According to r²SCAN+U, CrNa4O5 [I4] has an enthalpy of formation of -1.79 eV/atom. At the hybrid DFT (HSE06) level, gadolinium aluminate perovskite [Pnma] shows a calculated Eg^dir of 6.83 eV and a calculated Eg^SOC of 6.63 eV. Experimentally, it has an optical gap of 7.08 eV (host exciton energy). According to hybrid DFT (HSE06), ordered SnSe0.75S0.25 [Pmn21] has an enthalpy of formation of -0.39 eV/atom. According to DFT (r2SCAN), Li2HfMoO6 [Pc] has a D_calc of 5.79 g cm⁻³, an E_compound − E_competing phases of 112 meV/atom and a cohesive energy of 5.87 eV/atom. At the r²SCAN, against HSE06's band edges level, interstitial Co in Bi2O2S [Pnnm] shows an energy separation between the deepest defect level and the nearest band edge of 0.76 eV. At the DFT (r2SCAN) level, the (010) surface of Ba2NbN3 [C2/c] shows a surface energy σ of 0.53 J/m². At the DFT (r2SCAN) level, the (021) surface of Zr3ZnGa3 [Cmcm] shows a surface energy σ of 1.83 J/m². At the PBE0 level, B16Ca7MgO48Zr8 [R-3] shows an enthalpy of formation of -3.04 eV/atom.